NaLiS (space group P4/nmm, #129) | DFT-HSE06 | computed bandgap energy 4.21 eV
Zr4NiCu (space group I422, #97) | MACE-MPA-0 (machine-learned potential) (remark: without LO-TO splitting) | top zone-centre optical mode 187 1/cm
KGaF4 (space group P4/mmm, #123) | DFT-PBEsol (remark: without LO-TO splitting) | top zone-centre optical mode 620 1/cm
Hf2ZrIn (space group P4/mmm, #123) | TM | heat of formation -0.14 eV per atom
Mn2OsSi (space group Pmmm, #47) | DFT-r2SCAN (remark: doubtful) | volume 12.4 Å³ per atom
RbCdClBr2 (space group P21/m), -0.75% biaxial strain in the (001) plane | DFT-r2SCAN (remark: without LO-TO splitting) | top zone-centre optical mode 254 1/cm
CrMn2Pt (space group P4/mmm, #123) | optB88-vdW (remark: doubtful) | magnetization M 0.52 μB per atom
Ga4P3Sb (space group Amm2, #38) | WC (remark: doubtful: the gap is so narrow that the bands may be crossed or inverted) | computed direct band gap 0.055 eV
Ga5AlN2P4 (space group P3m1, #156) | DFT-PBEsol | G_VRH 51.35 GPa | E_Hill 131.3 GPa | second-order elastic constant C11 164.2 GPa | second-order elastic constant C12 65.26 GPa | second-order elastic constant C13 54.37 GPa | second-order elastic constant C33 217.8 GPa
Ca2SnO4 (space group Pbam, #55), under biaxial strain of -3% in the (001) plane | DFT-r2SCAN | ΔE vs. the undeformed cell 20.29 meV per atom | average in-plane stress (tensile positive) -8.551 GPa
Sc3C (space group R-3c, #167) | DFT-PBEsol | heat of formation -0.29 eV per atom
TeO2 (space group C2, #5), +3% (100) biaxial strain, out-of-plane dimension fixed | DFT-r2SCAN | lowest Γ-point phonon frequency excluding acoustic modes (imaginary reported as negative) 92.91 1/cm | ε∞ (isotropic average) 4.294 | n_avg (long-wavelength limit, mean over directions) 2.072; vs experiment: unstrained TeO2 (alpha, tetragonal paratellurite, P41212): electronic permittivity = 5.38 (single crystal, along c, 300 K, FT-IR reflectance); unstrained TeO2 (phase not stated): refractive index = 2.26 (single crystal, at 630 nm, anomalous Bragg diffraction geometry)
PbClBr (space group P4/nmm, #129) | DFT (LDA) | computed direct band gap 2.732 eV
InAl4N2P3 (space group R3m, #160), under biaxial strain of +2% in the (10-10) plane | DFT-HSE06 | computed direct band gap 0.297 eV | ΔE vs. the undeformed cell 9.213 meV per atom | average in-plane stress (tensile positive) 4.258 GPa
HfZrMoRh (space group P4mm, #99) | DFT-HSE06 | Debye temperature from elastic wave velocities 275.3 K
LiCdSb (space group P63mc, #186) | DFT-PBEsol | G_VRH 16.40 GPa | E_Hill 43.52 GPa | second-order elastic constant C11 71.16 GPa | second-order elastic constant C12 45.61 GPa | second-order elastic constant C13 19.39 GPa | second-order elastic constant C33 70.53 GPa
Sr2AgGa3 (space group Pmm2) | PET-OMAD-S (machine-learned potential) | volume 25.4 Å³ per atom
KNa2H2F (space group Amm2, #38) | r2SCAN+D4 | ε∞ (isotropic average) 2.459 | n_avg (long-wavelength limit, mean over directions) 1.568
SrHgF4 (space group P4/mmm) | HSE12s | computed direct band gap 4.811 eV | median optical transition energy 14.49 eV
ZrHf2SSe5 (space group P3m1, #156), under 1 GPa pressure | r2SCAN+rVV10 | lowest Γ-point phonon frequency excluding acoustic modes (imaginary reported as negative) 21.30 1/cm
CaNi2Ga (space group P63/mmc, #194) | DFT-r2SCAN | N(E) within ~0.2 eV of EF 0.571 states/eV per atom
LiIrS2 (space group R-3m) | DFT-r2SCAN (remark: doubtful: two programs disagree under PBEsol) | εs 39.0
CdAl2SeTe3 (space group P1) | HISS+SOC | computed bandgap energy 2.67 eV
AgSn2 (space group Fm-3m, #225) | PET-OMAD-S (machine-learned potential) | lowest Γ-point phonon frequency excluding acoustic modes (imaginary reported as negative) 96.68 1/cm